Simulation summary

GaP
functional: HSE06 hybrid DFT
frequency of the highest optical mode at Γ with LO–TO splitting: 402 cm⁻¹
long-wavelength LO phonon frequency ωLO: 402 cm⁻¹
expt.: zone-centre LO phonon = 403 cm⁻¹ (zincblende, Raman)

wurtzite CdS
functional: PBE0
remark: without LO-TO splitting
top zone-centre optical mode: 297 cm⁻¹
expt.: CdS (F-43m): highest zone-centre phonon = 246 cm⁻¹ (film, 4.1 nm, 100 K, in situ resonant Raman)

pyrite FeS2 (space group Pa-3)
functional: vdW-DF-cx
unit-cell edge length a: 5.354 angstrom
expt.: a = 5.42 Å (C2 (pyrite type), diffraction)

orthorhombic LiGaO2 (space group No. 33)
functional: PBE+D3
remark: of the electrons alone, at long wavelengths
index of refraction (n): 1.83
Δn: 0.0369
expt.: refractive index = 1.735 (single crystal, at 1600 nm, greatest principal value, x and z indices not resolved)

A15 Ti3Ir
functional: PBE0
unit-cell edge length a: 4.990 angstrom
expt.: a = 5.009 Å (A15)

orthorhombic BeAl2O4 (space group No. 62)
functional: revPBE
unit-cell edge length a: 9.559 angstrom
lattice parameter b: 5.561 angstrom
c: 4.489 angstrom
expt.: a = 9.404, b = 5.476, c = 4.427 Å (diffraction, on the paper's own axes)

zircon-type CeVO4
functional: r2SCAN+rVV10
single-crystal elastic constant C33: 290 GPa
single-crystal elastic constant C44: 39.2 GPa
single-crystal elastic constant C66: 6.7 GPa

cubic ScF3 (space group No. 221)
functional: PBE+D3
ε_inf: 2.23

tetragonal LuNi2B2C (space group No. 139)
functional: B3LYP
formation energy per atom: -0.5 eV atom⁻¹

hexagonal Hf5Sn3 (space group No. 193)
functional: vdW-DF3-opt2
unit-cell edge length a: 8.380 angstrom
c: 5.677 angstrom
expt.: a = 8.39 Å (Mn5Si3 type)

ZnSO4·7H2O (space group P212121)
functional: r2SCAN meta-GGA
unit-cell edge length a: 6.714 angstrom
lattice parameter b: 11.807 angstrom
c: 11.978 angstrom

BaGa2Si2O8 (space group C2/c)
functional: r2SCAN+D3
atomic volume: 15 Å³ per atom
expt.: volume = 14.71 Å³/atom (diffraction)

Co3Al2Si3O12 (space group Ia-3d)
functional: revPBE+D3
remark: D3 may have made this false; in its own antiferromagnetic order
magnetic moment: 0.0 μB/atom

tetragonal Hf2Au (space group No. 139)
functional: BLYP
atomic volume: 21 Å³ per atom
expt.: volume = 20.19 Å³/atom (diffraction)

zinc-blende BSb
functional: r2SCAN+D4
atomic volume: 18 Å³ per atom

bromargyrite (AgBr)
functional: HSEsol
calculated direct gap Eg^dir: 3.75 eV
expt.: AgBr (phase not stated): smallest direct gap = 4.44 eV (4.2 K, exciton peak plus binding energy, optical absorption)

cubic Ag7AsS6 (space group No. 198), r2SCAN-optimized structure
functional: mBJ
calculated band gap: 1.1 eV

topaz-OH (Al2SiO4(OH)2) (space group No. 62)
functional: RPBE
formation energy per atom: -2.2 eV atom⁻¹

NaMgF3 (space group Pnma)
functional: MS2
shear modulus (isotropic average): 46.0 GPa
polycrystalline elastic modulus E: 115 GPa
isotropic transverse contraction ratio: 0.252
single-crystal elastic constant C11: 145 GPa
single-crystal elastic constant C12: 45.5 GPa
single-crystal elastic constant C13: 55.5 GPa
expt.: shear modulus = 46.7 GPa (perovskite, 298 K, Voigt-Reuss-Hill average)

calciotantite (CaTa4O11)
functional: r2SCAN meta-GGA
static dielectric constant κ: 38
expt.: static permittivity = 30 (in the basal plane, LCR meter)

K2WO4 (space group C2/m)
functional: DFT (PBE)
formation energy per atom: -2.2 eV atom⁻¹
expt.: formation enthalpy = -1582 kJ/mol (298.15 K, assessed thermochemical value)

TiBr4 (space group Pa-3)
functional: PET-OMATPES (a learned potential that was trained on r2SCAN), at its own relaxed structure and not DFT's
formation energy per atom: -1.4 eV atom⁻¹
expt.: formation enthalpy = -616.7 kJ/mol (298 K)

ErPdBi (space group F-43m)
functional: rVV10
atomic volume: 26 Å³ per atom

orthorhombic YFeO3 (space group Pnma)
functional: optB86b-vdW
spin magnetic moment of Fe: 3.49 μ_B

trigonal CsTa3O6(SeO3)2 (space group No. 164)
functional: B3LYP
calculated band gap: 4.4 eV

pyrophanite (MnTiO3) (space group No. 148)
functional: r2SCAN0
formation energy per atom: -3.0 eV atom⁻¹
expt.: formation enthalpy = -1360.1 kJ/mol, or -2.8193 eV/atom (pyrophanite, 298.15 K)

Mn5Si3O12 garnet
functional: r2SCAN+rVV10
cohesive energy E_coh: 5.78 eV atom⁻¹

columbite-type NiNb2O6
functional: PBE+U
magnetic moment: 0.2 μB/atom

A15 Mo3Ga (space group Pm-3n)
functional: RPBE
unit-cell edge length a: 4.990 angstrom
expt.: a = 4.943 Å (β-W type)

NaBO2 (space group R-3c)
functional: vdW-DF3-opt2
formation energy per atom: -2.4 eV atom⁻¹
expt.: formation enthalpy = -975.7 kJ/mol, or -2.528 eV/atom (298 K)

K4Si23 (space group Pm-3n)
functional: r2SCAN meta-GGA
atomic volume: 20 Å³ per atom
expt.: volume = 20.24 Å³/atom (diffraction)

monoclinic Pb3BiV3O12 (space group No. 9)
functional: r2SCAN+rVV10, corrected for spin-orbit coupling
formation energy per atom: -2.0 eV atom⁻¹